Within DFT (PBEsol), YNi4B (P6/mmm) (+3.6% biaxial strain in the (10-10) plane) is found to have a V/N of 12.5 Å3/atom. Within DFT (PBE), CuCl (No. 141) (+1.6% uniaxial strain along [100]) is found to have a calculated lowest direct bandgap of 1.938 eV. When unstrained CuCl (F-43m) is measured, the band gap is 3.4 eV (4 K). Within DFT (PBE), Cr5BSi3 (P63/mcm) is found to have an E$_{form}$ of -0.33 eV atom⁻¹. CrMnSe$_2$ (No. 164) (at 5 GPa) was studied in DFT-LDA (remark: not the ground state), where its net magnetization equals 1.75 μB per atom.